r2SCAN run on calcium lead tin telluride CaPbSn2Te4 (Cmmm, No. 65) finished: energy relative to the P2/m order = -10.15 meV/atom
PBEsol run on hafnium titanium nickel germanide Hf2TiNi4Ge4 (Immm, No. 71) finished: volume = 14 Å³/atom
PBEsol+DMFT run on Co-Al compound Co3Al4 (I4/mmm, No. 139), (001) plane strained biaxially by +0.75% finished: largest lasting moment of a d shell in the paramagnet = 0.528 μB, largest instantaneous moment of a d shell = 1.421 μB, mass enhancement of the quasiparticles = 2.031
mBEEF run on CdSc4Sb4Se (R3m, No. 160) finished: computed smallest direct gap = 1.652 eV
LDA run on chromium silicide CrSi (P2_1/c, No. 14), -1% axial strain in the [100] direction finished: density of states within about 0.2 eV of the Fermi level = 0.669 states/eV per atom
HSE06 run on W-Ru compound W2Ru (P-3m1, No. 164), with the lattice vectors of V2Ru finished: density of states within about 0.2 eV of the Fermi level = 0.664 states/eV per atom
PET-MAD-S 1.6 (machine-learned potential) run on AgSbF4 (Pmn2_1, No. 31) (remark: doubtful: it relaxed to a cell whose proportions differ from the given one's by over 8%) finished: volume = 14 Å³/atom
GW (G0W0@HSE06) run on CSe2 (Cmce, No. 64), under 4 GPa finished: computed band gap = 2.5 eV
PET-OMat-S (machine-learned potential) run on Pd-Ag-Sn compound Pd3Ag2Sn (Cmmm, No. 65) finished: lowest optical phonon at the zone centre (negative if imaginary) = 82.00 cm⁻¹
r²SCAN+D3(BJ) run on Zr4SSe6Te (P3m1, No. 156) finished: density of states within about 0.4 eV of the Fermi level = 0.192 states/eV per atom, shear modulus (Hill average) = 22.72 GPa, Young's modulus (Hill average) = 55.48 GPa, elastic constant C11 = 109.7 GPa, elastic constant C12 = 22.21 GPa, elastic constant C13 = 9.42 GPa
HSE06 run on Cs2Ca2PAs (P4mm, No. 99), with the lattice vectors of Cs2Sr2PAs finished: computed smallest direct gap = 1.942 eV, shear modulus (Hill average) = 9.30 GPa, Young's modulus (Hill average) = 22.59 GPa, elastic constant C11 = 36.21 GPa, elastic constant C12 = -0.52 GPa, elastic constant C13 = 7.29 GPa
r2SCAN run on Mo-Co compound Mo7Co (R-3m, No. 166) (remark: not the ground state) finished: computed band gap = 0.0 eV
PBEsol+SOC run on uranium platinum arsenide UPtAs2 (P4/nmm, No. 129) finished: net moment = 0.2 μB/atom
vdW-DF3-opt1 run on niobium tungsten molybdenum selenide NbWMoSe6 (P3m1, No. 156) finished: density of states within about 0.2 eV of the Fermi level = 0.325 states/eV per atom
PBEsol+SOC run on Mn-Co-Al compound MnCo3Al2 (P-3m1, No. 164) finished: net moment = 0.7 μB/atom
BEEF-vdW run on calcium palladium oxide CaPdO3 (P6_3/mmc, No. 194) finished: energy of formation = -1.3 eV/atom
SevenNet-l3i5 (machine-learned potential) run on iron aluminum silicide Fe3Al2Si (P-3m1, No. 164) finished: energy of formation = -0.5 eV/atom
PBEsol run on Ba5Bi2OSe (P4/mmm, No. 123) finished: hole mass (harmonic mean over directions) = 0.171 m_e
HISS run on Ni3CuIn2 (P3m1), on the lattice of Au3CuIn2 (remark: doubtful: a control may not isolate what it is meant to, or may not be quite as described) finished: net moment = 0.2 μB/atom
HSE06+D3(BJ) run on C8H7Cl4N2O2 (P2_1/m, No. 11), under 3 GPa finished: computed band gap = 0.0 eV
SevenNet-l3i5 (machine-learned potential) run on barium vanadium manganese phosphide BaVMnP2 (I-4m2, No. 119), (001) plane strained biaxially by -2.25% finished: energy relative to the unstrained cell = 6.935 meV/atom, mean in-plane stress, positive in tension = -2.665 GPa
r²SCAN+D3(BJ) run on POI3 (Pmn2_1, No. 31), +1.5% axial strain in the [001] direction finished: computed band gap = 2.3 eV
rSCAN run on molybdenum manganese iridium germanide MoMnIrGe (F-43m, No. 216) (remark: doubtful) finished: energy of formation = -0.3 eV/atom
r²SCAN+D3(BJ) run on thortveitite-type In2Si2O7 finished: computed smallest direct gap = 3.570 eV
PBEsol+SOC run on Np (P4/nmm, No. 129), (001) plane strained biaxially by +1.2% finished: density of states within about 0.2 eV of the Fermi level = 2.634 states/eV per atom, mean Fermi velocity = 1.558 10⁵ m/s
vdW-DF-cx run on SnNb3Se6Te2 (P3m1), at 4.5 GPa finished: density of states within about 0.4 eV of the Fermi level = 0.573 states/eV per atom
HSE06 run on tetragonal scheelite BiVO4 (I4_1/a, No. 88), (001) plane strained biaxially by +0.8% finished: computed band gap = 3.4 eV
r²SCAN-L run on Zr-V-Al compound Zr2VAl3 (R-3m, No. 166), ferromagnetic (0001) sheets with alternating magnetization finished: net moment = 0.0 μB/atom
HSE06+D3(BJ) run on C14H10Cl4FeO2S7 (P-1, No. 2) finished: computed band gap = 0.7 eV
PBEsol run on Ta-W-Ni-Ga compound TaWNi12Ga2 (I4/mmm, No. 139) finished: volume = 11 Å³/atom
PBEsol run on Li2SnGeSe4 (Cm) (remark: doubtful) finished: hole mass (harmonic mean over directions) = 0.441 m_e
GLLB-SC run on open-framework Si (Si24) (Cmcm, No. 63) finished: computed smallest direct gap = 1.013 eV; vs expt.: smallest direct gap = 1.39 eV (powder, optical absorption edge)